DFT results

Formula	Symmetry	Case	Functional	Remark	Result	lab value
tetragonal Ti<sub>4</sub>MnSe<sub>8</sub>	#119	neutral H<sub>i</sub>, 26-atom cell	HSE06	-	electronic density of states near the Fermi level (within about 0.4 eV) 0.078 states/eV per atom; spin polarization near the Fermi level 69.60 %; total spin moment per cell 13 Bohr magnetons; largest local magnetic moment (spin contribution) 4.352 Bohr magnetons	-
BaSrPd2P2	P-3m1	(11-20) surface, 4.1 Å film	r²SCAN	-	workfunction 2.39 eV	-
monoclinic V<sub>2</sub>Al<sub>3</sub>	#12	-	PET-OMAD-S (machine-learned potential)	-	compression modulus 128 GPa	-
tetragonal Fe<sub>2</sub>Co<sub>3</sub>Pt	#123	neutral Va<sub>Pt</sub>, 24-atom cell	r²SCAN	-	electronic density of states near the Fermi level (within about 0.4 eV) 0.504 states/eV per atom; spin polarization near the Fermi level -50.86 %; total spin moment per cell 47.01 Bohr magnetons; largest local magnetic moment (spin contribution) 3.104 Bohr magnetons	-
KAgF3	I4/mcm	-	LDA	-	electronic density of states near the Fermi level (within about 0.4 eV) 0.269 states/eV per atom	-
hexagonal Ti<sub>3</sub>N	#182	neutral Ti<sub>i</sub>, 24-atom cell	r²SCAN	-	electronic density of states near the Fermi level (within about 0.4 eV) 0.734 states/eV per atom	-
Pb3SSeTe(110) slab	#11	7.7-Å-thick slab	PBEsol	-	surface energy per unit area 0.28 J m-2	-
cubic cesium hexafluorotitanate	#225	-	PBEsol	-	mean atomic volume 20.2 Å3/atom	Cs2TiF6 (P-3m1): volume 18.59 Å³/atom (295 K, diffraction)
bixbyite indium(III) oxide	#206	Ru<sub>In</sub> (site 1 of 2), 1 in 16	LDA	-	total spin moment per cell 1.074 Bohr magnetons; largest local magnetic moment (spin contribution) 0.879 Bohr magnetons	-
orthorhombic Au<sub>2</sub>Sn<sub>2</sub>Sb	#36	-	r²SCAN	-	a 4.364 Å; lattice parameter b 13.00 Å; c 9.472 Å; density ρ 9.307 g/cm^3; average nearest-neighbor distance 2.756 Å; min. internuclear distance 2.744 Å	-
hexagonal barium bromide(10-10) surface	#189	7.3 Å film	vdW-DF-cx	doubtful: it includes the strain energy of another functional's geometry	surface energy per unit area 0.41 J m-2	-
tetragonal Hf<sub>5</sub>Zr<sub>2</sub>N<sub>7</sub>	#139	-	MACE-MPA-0 (machine-learned potential)	-	compression modulus 273 GPa	-
Ta3Ti2C5	R-3m	-	r2SCAN+SOC	-	electronic density of states near the Fermi level (within about 0.4 eV) 0.279 states/eV per atom	-
triclinic manganese tungstate	#2	Cr<sub>Mn</sub>, 1 in 6	HISS	doubtful: the cell isn't fully relaxed	electronic density of states near the Fermi level (within about 0.4 eV) 0.019 states/eV per atom; total spin moment per cell 1.006 Bohr magnetons; largest local magnetic moment (spin contribution) 4.414 Bohr magnetons	-
tetragonal LaTa<sub>2</sub>SiGeC	#99	-	PBEsol	-	electronic density of states near the Fermi level (within about 0.4 eV) 0.533 states/eV per atom; excess enthalpy over a mechanical mixture of P4/mmm LaTa<sub>2</sub>Si<sub>2</sub>C and P4/mmm LaTa<sub>2</sub>Ge<sub>2</sub>C -2.594 meV per atom	-
cubic InNiSb(110) surface	#216	4.4 Å film	LDA	doubtful	workfunction 4.39 eV	-
monoclinic IrPt<sub>2</sub>Al<sub>4</sub>	#12	-	HSE06	-	mean atomic volume 15.1 Å3/atom	-
cubic LaPt<sub>4</sub>Ag	#216	Ni<sub>Pt</sub>, 1 in 16	MS0	-	electronic density of states near the Fermi level (within about 0.4 eV) 0.610 states/eV per atom	-
purple plague (AuAl<sub>2</sub>)	#225	Ag<sub>Al</sub>, 1 in 32	r²SCAN	doubtful	electronic density of states near the Fermi level (within about 0.4 eV) 0.328 states/eV per atom	-
baddeleyite-type TaNO	-	As<sub>N</sub>, 1 in 16	r2SCAN+SOC	doubtful: it includes the strain energy of another functional's geometry	substitution energy 6.09 eV	-
tetragonal MgAg<sub>5</sub>Zn	#123	neutral Mg<sub>i</sub>, 28-atom cell, from the pure elements	MACE-MPA-0 (machine-learned potential)	-	ΔE<sub>f</sub> -0.87 eV	-
Sr3CaZr4O12	Pm	-	r²SCAN	-	mean interatomic distance between strontium and its 8 nearest neighbouring atoms 2.696 Å; mean interatomic distance between calcium and its 8 nearest neighbouring atoms 2.622 Å	-
trigonal SrFeCr<sub>2</sub>O<sub>8</sub>	#164	neutral H<sub>i</sub>, 36-atom cell	r2SCAN+rVV10	-	electronic density of states near the Fermi level (within about 0.4 eV) 0.259 states/eV per atom; spin polarization near the Fermi level -78.29 %; total spin moment per cell 13.01 Bohr magnetons; largest local magnetic moment (spin contribution) 3.786 Bohr magnetons	-
CsCl-type ScCo	-	Ti<sub>Sc</sub>, 1 in 16	HSE06	doubtful: the moment doesn't fit the electron count, so bands are partly filled on this k-mesh	calculated energy gap between occupied and unoccupied states 0.000 eV; total spin moment per cell 4.753 Bohr magnetons; largest local magnetic moment (spin contribution) 1.461 Bohr magnetons	-